Calculated properties

Task: estimate the PET-OMAD-S (machine-learned potential) result for Al3B4N5As2 (space group Imm2) (remark: without LO-TO splitting).
Answer: top optical phonon 991 cm-1

Q: What does GGA-PBEsol give for hexagonal nickel nitride ((10-10) in-plane biaxial strain of +2%)?
A: The volume is 9.7 Å³/atom.

Task: estimate the r²SCAN result for PdCu4 (space group P42/m) (+2.4% biaxial strain in the (001) plane).
Answer: strain normal to the (001) plane -3.631 %

Q: What does r²SCAN give for NiIr5 (space group Cmmm)?
A: The lattice constant a is 3.815 Å, the lattice constant b is 11.45 Å, the lattice constant c is 3.790 Å, the density is 20.47 g/cm³, the mean distance to the nearest neighbour is 2.664 Å and the shortest distance from Ir to its first shell of neighbours is 2.653 Å.

Task: estimate the r²SCAN result for CdAc2O4 (space group I4/mmm).
Answer: mean electron mass 0.53 m_e

Q: What does LAK give for RhPd4Zn5 (space group P4/mmm) (+3% uniaxial strain along [001])?
A: The density of states within about 0.2 eV of the Fermi level is 0.324 states/eV per atom.

Task: estimate the HSE result for Cu3AsSe4 (space group P-43m).
Answer: density of states within about 0.2 eV of the Fermi level 0.167 states/eV per atom

Task: estimate the PET-MAD-S 1.6 (machine-learned potential) result for hexagonal C40 titanium disilicide ((10-10) in-plane biaxial strain of -2%).
Answer: volume 13.4 Å³/atom
In experiments on unstrained TiSi2 (Fddd), the volume is 14.14 Å³/atom (diffraction).

Task: estimate the r²SCAN result for MnNi3Co (space group I4mm).
Answer: net moment 1.57 μB/atom

Task: estimate the GGA-PBEsol result for Pd3Co (space group P6_3/mmc).
Answer: density of states within about 0.2 eV of the Fermi level 1.378 states/eV per atom, spin polarisation near the Fermi level -73.25 % and largest spin moment on one atom 2.074 μB
In the lab, Pd3Co (phase not stated) shows an ordered moment of 2 μB (for Co, neutron diffraction).

Task: estimate the r²SCAN result for CaRhCoP2 (space group I-4m2) ((100) in-plane biaxial strain of +0.75%).
Answer: net moment 0.21 μB/atom

Q: What does SevenNet-l3i5 (machine-learned potential) give for MnGeO3 (space group R32) (remark: not the ground state)?
A: The volume is 10.8 Å³/atom.
Measurements on MnGeO3 (Pbca) find a volume of 12.20 Å³/atom (diffraction).